Calculated properties

Al4B3P7 (Imm2, orthorhombic) was studied in DFT (r2SCAN), where its volume equals 16.4 Å³ per atom. Within PET-MAD-S 1.6 (machine-learned potential), CoZn6Pd (P4/mmm, tetragonal) (at p = 10 GPa) is found to have a volume of 12.2 Å³ per atom. Fe2Rh8Zn2SnPb3 (I4/mmm, tetragonal) (+0.8% axial strain in the [001] direction) was studied in DFT-PBEsol, where its volume equals 15.3 Å³ per atom. Within hybrid DFT (HSE06), Ir3Mg4 (R-3m) (remark: doubtful: it relaxed to a cell whose proportions differ from the given one's by over 8%) is found to have a volume of 16.8 Å³ per atom. Within DFT-PBEsol, ordered Cs0.5Li0.5In2Bi (P3m1, trigonal) is found to have a volume of 32.3 Å³ per atom. Within DFT-PBEsol, Au2Pt7 (P-31m, trigonal) is found to have a volume of 15.4 Å³ per atom. Within vdW-DF3-opt2, Sc2Ir3PdSi4 (P-4m2, tetragonal) is found to have a volume of 15.9 Å³ per atom. Sn3GeSi10 (R3m, rhombohedral) was studied in DFT (r2SCAN), where its volume equals 23.2 Å³ per atom. C3H9ClSi (P21/m) was studied in HSE06+D3, where its volume equals 11.2 Å³ per atom. Experimentally, it has a volume of 11.72 Å³/atom (157 K, diffraction). Within HSE06+D3, CHF3 (P63, hexagonal) (at p = 8 GPa) is found to have a volume of 8.7 Å³ per atom. Within DFT-PBEsol, Mg2PbHg4Te7 (R3m, rhombohedral) is found to have a volume of 35.7 Å³ per atom. Within DFT (r2SCAN), BiVCl6 (R-3, rhombohedral) (-2% axial strain in the [0001] direction) is found to have a volume of 24.9 Å³ per atom.